DFT results

[WC] InBN2 (space group P-4m2), at 1.5 GPa: theoretical E_gap = 0.8 eV
[r2SCAN+D3(BJ)] In2GaAl3N6 (space group P31m): theoretical E_gap = 2.0 eV
[DFT (PBEsol)] lithium peroxide (space group P42/mnm, No. 136), 20 GPa: theoretical E_gap = 3.1 eV; vs measured: LiO (P63/mmc) at ambient pressure: optical gap 3.0 eV (powder, 295 K, UV/Vis diffuse reflectance)
[AM05] Pd4PtNiMg6 (space group I4/mmm, No. 139), -1.6% strain applied along the [001] axis: theoretical E_gap = 0.0 eV
[DFT (PBEsol)] ZrSiC2 (space group P3m1), +1.2% biaxial strain in the (0001) plane: theoretical E_gap = 1.0 eV
[DFT-LDA] ZnGe3O4 (space group Pmm2): theoretical E_gap = 0.4 eV
[DFT (r2SCAN)] TlWOI4 (space group C2/m, No. 12): theoretical E_gap = 0.0 eV
[DFT (r2SCAN)] LiAu3Hf2 (space group P4mm, No. 99): theoretical E_gap = 0.0 eV
[hybrid DFT (HSE06)] Mg2AsN3 (space group Cmc21, No. 36): theoretical E_gap = 4.1 eV
[r2SCAN+D3(BJ)-ATM] Ca2Ba2SiGeS8 (space group Pm, No. 6): theoretical E_gap = 3.0 eV
[GW (G0W0@PBE)] RuMg2H6 (space group Fm-3m, No. 225): theoretical E_gap = 4.3 eV
[DFT (PBEsol)] InPtRhTi (space group I-4m2, No. 119): theoretical E_gap = 0.0 eV